Simulation summary

formula & symmetry & system & theory & remark & cell volume per atom [Å^3/atom] & expt. \\
\hline
magnesium nickel oxide MgNi$_{2}$O$_{3}$ & Immm, No. 71 & - & r2SCAN & - & 9.2 & - \\
Y$_{6}$As$_{2}$P$_{3}$Te & C2/m, No. 12 & - & r2SCAN & - & 24.5 & - \\
C$_{8}$H$_{8}$N$_{2}$O$_{2}$ & C2/c, No. 15 & under 1.5 GPa pressure & rVV10 & - & 8.4 & C8H8N2O2 (C2/c) at ambient pressure: volume 9.38 Å³/atom (133 K, diffraction) \\
Ta-Mo compound Ta$_{7}$Mo & I4/mmm, No. 139 & - & PET-OMat-S (machine-learned potential) & - & 17.9 & - \\
V-Au compound VAu$_{2}$ & Cmcm, No. 63 & - & PBEsol & - & 16.0 & volume 15.93 Å³/atom (diffraction) \\
Ta2Nb7 & C2/m & at 2 GPa & HSE06 & - & 17.7 & - \\
ordered Y$_{3}$Sc$_{0.5}$In$_{0.5}$N$_{4}$ & P2/m, No. 10 & - & PET-OMat-S (machine-learned potential) & - & 14.1 & - \\
potassium cobalt oxide K$_{4}$Co$_{7}$O$_{16}$ & P2$_{1}$, No. 4 & - & PBEsol & - & 12.3 & - \\
SrCu2O2 & I41/amd & - & MACE-MPA-0 (machine-learned potential) & - & 15.1 & - \\
carbon diselenide & Pa-3, No. 205 & - & LDA & - & 25.8 & - \\
Ce2AgAuSn2 & P3m1 & - & MACE-MPA-0 (machine-learned potential) & - & 25.3 & - \\
C$_{8}$H$_{6}$O$_{4}$ & P-1, No. 2 & under 1 GPa pressure & HSE06+D3(BJ) & - & 8.9 & C8H6O4 (P-1) at ambient pressure: volume 9.85 Å³/atom (298 K, diffraction) \\
K$_{4}$Cd$_{4}$As$_{2}$BiSb & I4mm, No. 107 & (110)-plane biaxial strain: -3.6% & PET-OMat-S (machine-learned potential) & - & 29.9 & - \\
ordered Zr$_{0.5}$Ti$_{1.5}$CSe & P3m1, No. 156 & - & PET-OMat-S (machine-learned potential) & - & 14.3 & - \\
CsPbCO$_{3}$H & P-6m2, No. 187 & under 4.5 GPa pressure & PBEsol & - & 16.0 & - \\
La-Cd-In-Al compound LaCdIn$_{2}$Al$_{4}$ & P4/mmm, No. 123 & +1.5% uniaxial deformation along [110] & mBEEF & - & 23.1 & - \\
paramontroseite VO2 & Pnma & - & MACE-MPA-0 (machine-learned potential) & doubtful: it relaxed to a cell whose proportions differ from the given one's by over 8% & 11.4 & volume 11.21 Å³/atom (diffraction) \\
ordered Ta$_{0.5}$Nb$_{0.5}$Co$_{3}$ & Pmm2, No. 25 & - & PBEsol & - & 11.7 & - \\
KHSO$_{3}$ & P-1, No. 2 & - & r2SCAN & - & 13.4 & - \\
Pt3ZnPbSb & Cm & - & PBEsol & - & 19.3 & - \\
Ba-Mg-In compound Ba$_{2}$Mg$_{6}$In & P-3m1, No. 164 & - & r2SCAN & - & 30.3 & - \\
xenon & Im-3m, No. 229 & under 4.5 GPa pressure & HSE06+D3 & - & 42.5 & - \\
In$_{7}$NAs$_{3}$Sb$_{3}$ & R3m, No. 160 & - & PBEsol & - & 29.0 & - \\
NbTaCo10 & P312 & at 1.5 GPa & r2SCAN & - & 11.7 & - \\